Simulation summary

crystal, symmetry, expt., theory, remark, result
zircon-type thorium germanate, -, -, HSE, -, theoretical band gap Eg 5.8 eV
BiSbSe2Te, R3m, "highest zone-centre phonon = 186.6 cm⁻¹ (5 K, polarised Raman scattering)", PET-OMat-S+D3(BJ) (machine-learned potential), without LO-TO splitting, highest optical phonon frequency at Γ 179 cm⁻¹